Na2Fe2OSe2 (I4/mmm): calculated and measured properties

Lattice constant c
- calculated, PBEsol: 14.69 Å
- calculated, r2SCAN: 14.65 Å
- expt.: 14.641 Å (300 K, powder X-ray diffraction)
- expt.: 14.67 Å (single crystal, 295 K, X-ray diffraction)

Lattice constant a
- calculated, PBEsol: 4.004 Å
- calculated, r2SCAN: 4.081 Å
- expt.: 4.107 Å (300 K, powder X-ray diffraction)

Debye temperature
- calculated, PET-OMat-S (machine-learned potential): 317.6 K
- calculated, CHGNet 0.3.0 (machine-learned potential): 208.6 K
- calculated, r2SCAN: 329.8 K
- calculated, PBEsol: 312.7 K
- expt.: 277 K (polycrystal, calorimetric, T^3 term of low-temperature heat capacity)